How well do first-principles methods describe Fe12N5 (P-31m)?

Volume: calculated: r²SCAN 10.23 Å³/atom | lab: 9.40 Å³/atom (diffraction)